Simulation summary

- Hg2ZnMg3S4Se2 (P1): PET-OMAD-S (machine-learned potential) minimum optical phonon frequency ω_min at the Γ point (imaginary modes negative) 30.47 1/cm
- WLiAgO4 (I-4), lattice fixed to that of NaLiWO4: evGW0@r²SCAN calculated smallest valence-to-conduction band gap at the same k-point 5.782 eV
- LiNaB2C2 (P-6m2), uniaxially strained by +3% along [0001]: r²SCAN a 2.774 Å, c 31.52 Å, calculated density 2.389 g/cc, average nearest-neighbour interatomic distance 1.914 Å, d_min(Li–first shell) 2.408 Å, maximum first-shell Li–neighbour separation r_max 2.417 Å
- PdSi (C2/m): r²SCAN DOS near E_F (about ±0.2 eV) 0.257 states/eV per atom, G_Hill 49.62 GPa, E_VRH 134.8 GPa, Poisson's ratio (Hill) 0.358, polycrystalline longitudinal sound velocity 5.526 km s⁻¹, shear sound speed (polycrystalline) 2.599 km s⁻¹
- Ca2Ba2Sb2Se (I4/mmm): HSE06 electron effective mass 0.26 m_0
- Mo2Ta2S7Te (P3m1): vdW-DF-C09 DOS near E_F (about ±0.4 eV) 0.362 states/eV per atom
- LiNi2Co (P4/mmm): GGA-PBEsol (remark: doubtful) mean distance d_avg of the 12 nearest atoms from the Li site 2.553 Å
- CdPb5Se3Te3 (P3m1), -4.5% (11-20) biaxial strain: r²SCAN direction-averaged hole mass m_h (harmonic mean) 0.223 m_0, average in-plane normal stress (+ tensile, − compressive) -4.129 GPa
- Sn2IrLiO6 (R3), lattice fixed to that of LiIrPb2O6: HISS calculated VBM–CBM gap 2.3 eV
- Co2SrSiGe (I4mm): GGA-PBEsol DOS near E_F (about ±0.2 eV) 0.445 states/eV per atom, G_Hill 64.48 GPa, E_VRH 155.4 GPa, elastic constant C11 198.8 GPa, elastic constant C12 64.20 GPa, elastic constant C13 58.53 GPa
- BiAlCl6 (R-3): PET-OMat-S+D3(BJ) (machine-learned potential) V/N 24 Å³ per atom; vs observed: BiAlCl6 (P21/c): volume = 29.79 Å³/atom (diffraction)
- PtFe9 (P-6m2), lattice fixed to that of Ru9Pt: optB88-vdW net magnetization 2.4 Bohr magnetons per atom